Computed values

r2SCAN meta-GGA gives CoCO3 [R-3c] a unit cell dimension a of 4.655 Å and a unit-cell parameter c of 14.797 Å. As measured, it has a = 4.659, c = 14.957 Å (G0_1). RPBE predicts that monoclinic GeP [C2/m, No. 12] (remark: it relaxed far from the starting structure) has a unit cell dimension a of 20.396 Å, a lattice parameter b of 3.686 Å, a unit-cell parameter c of 11.365 Å and a β of 119.95 deg. As measured, it has a = 15.14, b = 3.638, c = 9.19 Å (on the paper's own axes). BLYP gives monoclinic Na₂In₂GeS₆ [Cc, No. 9] a unit cell dimension a of 12.590 Å, a lattice parameter b of 8.149 Å, a unit-cell parameter c of 12.839 Å and a β of 108.64 deg. In the lab, it shows a = 12.165, b = 7.821, c = 12.236 Å (single crystal, 293 K, single-crystal X-ray diffraction, on the paper's own axes). revTPSS gives hexagonal ReB2 [P63/mmc] a unit cell dimension a of 2.883 Å and a unit-cell parameter c of 7.468 Å. In the lab, it shows a = 2.9, c = 7.476 Å (powder X-ray diffraction). BEEF-vdW predicts that monoclinic indium chloride InCl₃ [C2/m, No. 12] has a unit cell dimension a of 6.589 Å, a lattice parameter b of 11.395 Å, a unit-cell parameter c of 6.605 Å and a β of 109.16 deg. As measured, it has a = 6.415, b = 11.09, c = 6.292 Å (229.99 K, X-ray diffraction, on the paper's own axes). PBE+D3 predicts that orthorhombic lanthanum lutetium selenide La₃LuSe₆ [Pnnm, No. 58] has a unit cell dimension a of 14.579 Å, a lattice parameter b of 17.526 Å and a unit-cell parameter c of 4.142 Å. Experimentally, it has a = 14.62, b = 17.574, c = 4.154 Å (single crystal, 193 K, single-crystal X-ray diffraction, on the paper's own axes). r2SCAN0 predicts that orthorhombic rubidium silver vanadium sulfide Rb₂AgVS₄ [Fddd, No. 70] has a unit cell dimension a of 5.858 Å, a lattice parameter b of 13.461 Å and a unit-cell parameter c of 23.213 Å. In the lab, it shows a = 5.82, b = 13.359, c = 23.184 Å (diffraction, on the paper's own axes). PBE+D3 gives neighborite (NaMgF₃) a unit cell dimension a of 5.526 Å, a lattice parameter b of 7.693 Å and a unit-cell parameter c of 5.368 Å. Experimentally, it has a = 5.481, b = 7.633, c = 5.329 Å (4 K, diffraction, on the paper's own axes). RPBE predicts that cubic Rb₂TeI₆ has a unit cell dimension a of 12.510 Å. r2SCAN0 predicts that YbFe2O4 [R-3m] has a unit cell dimension a of 3.452 Å and a unit-cell parameter c of 24.718 Å. Experimentally, it has a = 3.44, c = 25.2 Å (298 K, powder x-ray diffraction). r2SCAN0 predicts that chalcopyrite CdSiAs₂ has a unit cell dimension a of 5.886 Å and a unit-cell parameter c of 10.889 Å. As measured, CdSiAs2 (I-42d) has a = 5.884, c = 10.882 Å (chalcopyrite, 298 K). BEEF-vdW gives cubic europium boride EuB₆ [Pm3̄m, No. 221] a unit cell dimension a of 4.166 Å. In experiments on it, a = 4.17 Å (cubic). GGA-PBEsol gives monoclinic NiPS₃ [C2/m, No. 12] a unit cell dimension a of 5.730 Å, a lattice parameter b of 9.926 Å, a unit-cell parameter c of 6.657 Å and a β of 106.30 deg. As measured, NiPS3 (C2/m) has a = 5.816, b = 10.074, c = 6.621 Å (monoclinic layered, single crystal, 293 K, single-crystal XRD, on the paper's own axes). GGA-PBEsol gives fluorite-type LuH2 [Fm-3m] a unit cell dimension a of 4.957 Å. As measured, it has a = 5.033 Å (cubic fluorite-type, powder). revTPSS gives CsTbCdSe3 [Cmcm] a unit cell dimension a of 4.268 Å, a lattice parameter b of 16.191 Å and a unit-cell parameter c of 11.073 Å. When it is measured, a = 4.261, b = 15.832, c = 11.11 Å (153 K, diffraction, on the paper's own axes). AM05 predicts that rock-salt PbSe [Fm-3m] has a unit cell dimension a of 6.116 Å. Experimentally, it has a = 6.125 Å (cubic). revTPSS gives TlGaTe2 [I4/mcm] a unit cell dimension a of 8.410 Å and a unit-cell parameter c of 6.825 Å. As measured, it has a = 8.43, c = 6.858 Å (TlSe type, 298 K, X-ray powder diffraction). optB88-vdW gives orthorhombic lutetium silicide LuSi [Cmcm, No. 63] a unit cell dimension a of 4.149 Å, a lattice parameter b of 10.261 Å and a unit-cell parameter c of 3.759 Å. Measurements on it find a = 4.15, c = 3.75 Å (on the paper's own axes). vdW-DF2 predicts that monoclinic indium sulfide In₆S₇ [P2₁/m, No. 11] has a unit cell dimension a of 9.559 Å, a lattice parameter b of 4.072 Å, a unit-cell parameter c of 18.071 Å and a β of 102.44 deg. In the lab, it shows a = 9.088 Å (on the paper's own axes). MS2 predicts that hexagonal P4O10 [R3c] (remark: it relaxed far from the starting structure) has a unit cell dimension a of 11.171 Å and a unit-cell parameter c of 13.706 Å. Experimentally, it has a = 10.31, c = 13.3 Å (M-P2O5 (molecular lattice, P4O10 molecules), single crystal, X-ray diffraction). r2SCAN meta-GGA predicts that tetragonal MnPt intermetallic [P4/mmm, No. 123] has a unit cell dimension a of 2.836 Å and a unit-cell parameter c of 3.657 Å. Experimentally, it has a = 2.83, c = 3.665 Å (L1_0, primitive tetragonal cell). vdW-DF3-opt2 predicts that rutile-type RuO₂ has a unit cell dimension a of 4.487 Å and a unit-cell parameter c of 3.116 Å. In experiments on RuO2 (P42/mnm), a = 4.51, c = 3.11 Å (tetragonal). r2SCANh predicts that Ti₂InC MAX phase has a unit cell dimension a of 3.122 Å and a unit-cell parameter c of 14.120 Å. In the lab, Ti2InC (P63/mmc) shows a = 3.13, c = 14.06 Å (MAX phase). r2SCAN meta-GGA predicts that orthorhombic barium yttrium gallium telluride Ba₂YGaTe₅ [Cmc2₁, No. 36] has a unit cell dimension a of 4.487 Å, a lattice parameter b of 20.423 Å and a unit-cell parameter c of 14.277 Å. As measured, Ba2YGaTe5 (Cmc21) has a = 4.441, b = 20.035, c = 14.053 Å (153 K, diffraction, on the paper's own axes).